First-principles data

| Formula | Symmetry | Case | observed | Method | Remark | Result |
|---|---|---|---|---|---|---|
| SrPtAl3 | I4mm | - | - | PET-OMAD-S (machine-learned potential) | - | formation enthalpy -0.66 eV atom⁻¹ |
| 1T-NiTe2 | P-3m1, No. 164 | - | band gap = 0 eV (a metal, no gap) | HSE12s | - | calculated Eg 0.00 eV |
| AlAgC4N4 | P-43m, No. 215 | - | - | PBEsol | - | V/N 23.0 A^3/atom |
| Ir2ZnSe4 | Fd-3m, No. 227 | - | - | PBEsol | - | lowest zone-centre optic mode frequency (negative when imaginary) 86.23 cm^-1; optical anisotropy Δn (ne − no) 0.000 |
| Cs4Br2IClF4 | Amm2, No. 38 | - | - | PBEsol+D3 | doubtful: it includes the strain energy of another functional's geometry | formation enthalpy -2.00 eV atom⁻¹ |
| HgZn2PI3 | Pm, No. 6 | at the lattice parameters of Zn2HgAsI3 | - | r2SCAN | without LO-TO splitting | highest phonon wavenumber at q = 0 (without LO–TO splitting) 376 cm^-1 |
| TiNbZrN3 | P6322, No. 182 | - | - | PBEsol | without LO-TO splitting | highest phonon wavenumber at q = 0 (without LO–TO splitting) 577 cm^-1 |
| CuInCa2P2 | P-6m2, No. 187 | at the lattice parameters of Ca2AuCuP2 | - | r2SCAN | - | mean distance to the closest neighbouring atom 2.599 Å; In-site bond length averaged over the 3 nearest neighbours 2.396 Å |
| SnHfGe2O7 | C2 | - | - | HSE06 | - | calculated Eg 4.07 eV |
| Hf2SnS6 | C2/m | - | - | HSE06+D3(BJ) | - | V/N 21.6 A^3/atom |
| GaYSc6O12 | R-3, No. 148 | - | - | HSEsol | - | lowest zone-centre optic mode frequency (negative when imaginary) 124.9 cm^-1 |
| GaInS3 | Cmc21, No. 36 | - | - | HSE06+D3 | - | V/N 22.5 A^3/atom |
| Mn3V2 | I4/mmm, No. 139 | - | - | PET-OMat-S (machine-learned potential) | without LO-TO splitting | highest phonon wavenumber at q = 0 (without LO–TO splitting) 316 cm^-1 |
| AlOsMoLi | F-43m, No. 216 | biaxial ε∥ = -2.4%, (001) plane | - | PET-OMat-S (machine-learned potential) | without LO-TO splitting | highest phonon wavenumber at q = 0 (without LO–TO splitting) 479 cm^-1 |
| GaIn3ScN5 | R3m, No. 160 | - | - | PBEsol | without LO-TO splitting | highest phonon wavenumber at q = 0 (without LO–TO splitting) 670 cm^-1 |
| VSbO5 | P4/nmm, No. 129 | - | - | PBEsol+U+D3(BJ)-ATM | doubtful: it relaxed to a cell whose proportions differ from the given one's by over 8% | CBM effective mass 1.34 m_0 |
| La2Ag2O5 | C2/m | at 2 GPa | - | PBEsol | - | lowest zone-centre optic mode frequency (negative when imaginary) 68.43 cm^-1 |
| AgZn3Ba2 | R-3m, No. 166 | - | - | r2SCAN | - | formation enthalpy -0.11 eV atom⁻¹ |
| Mg3N2 | P63/mmc, No. 194 | biaxial ε∥ = -1.5%, (0001) plane | unstrained Mg3N2 (Ia-3): band gap = 2.8 eV | HSE12 | - | calculated min. direct gap 3.017 eV; E_strain 5.497 meV atom⁻¹; average in-plane normal stress (+ tensile, − compressive) -4.888 GPa |
| Mg2SiO4 | P-3m1, No. 164 | [11-20] axis strained uniaxially by +2.4% | unstrained Mg2SiO4 (Pnma): volume = 10.37 Å³/atom (diffraction) | r2SCAN | - | V/N 10.5 A^3/atom |
| Ru5Mo | P-62m, No. 189 | - | - | PBEsol | - | V/N 13.6 A^3/atom |
| NiWTi2 | P4/mmm, No. 123 | - | - | PBEsol | - | θD from elastic constants 345.7 K |
| Ti3VC2Si2 | Pmm2, No. 25 | - | - | r2SCAN+SOC | - | average DOS within approximately ±0.2 eV of the Fermi level 0.529 states/eV per atom |
| ordered Si0.5Sn0.25Ge0.25 | Cc, No. 9 | ε = +2% along [001], all other strain components zero | - | HSEsol | without LO-TO splitting | highest phonon wavenumber at q = 0 (without LO–TO splitting) 481 cm^-1 |
| MnMo2Fe | F-43m, No. 216 | - | - | MACE-MPA-0 (machine-learned potential) | - | V/N 14.0 A^3/atom |
| Pt3Pd3La4Y2 | I4/mmm, No. 139 | - | - | HSEsol | - | calculated Eg 0.00 eV |
| HgMg2S2Se | R3m | - | - | HSE06 | - | lowest zone-centre optic mode frequency (negative when imaginary) 39.42 cm^-1 |
| TiGaSi | Cmcm | at 6 GPa | - | PET-OMat-S (machine-learned potential) | without LO-TO splitting | highest phonon wavenumber at q = 0 (without LO–TO splitting) 416 cm^-1 |
| CuLaOTe | P4/nmm, No. 129 | - | band gap = 2.4 eV (powder, optical measurement) | PBEsol | - | calculated min. direct gap 1.091 eV |
| LaHf2CoIr | Cmcm | - | - | r2SCAN+rVV10 | - | V/N 20.8 A^3/atom |
| InAgZr2 | Pmm2, No. 25 | - | - | LDA | - | V/N 19.7 A^3/atom |
| Nb5Ru | P4/mmm | +1.6% uniaxial strain along [100] | - | HSE06 | - | V/N 17.0 A^3/atom |